## hcp elemental lead (P6$_3$/mmc)
MEAM (force field) results
mean atomic volume: 30.3 Å^3/atom
observed: volume 29.31 Å³/atom (diffraction)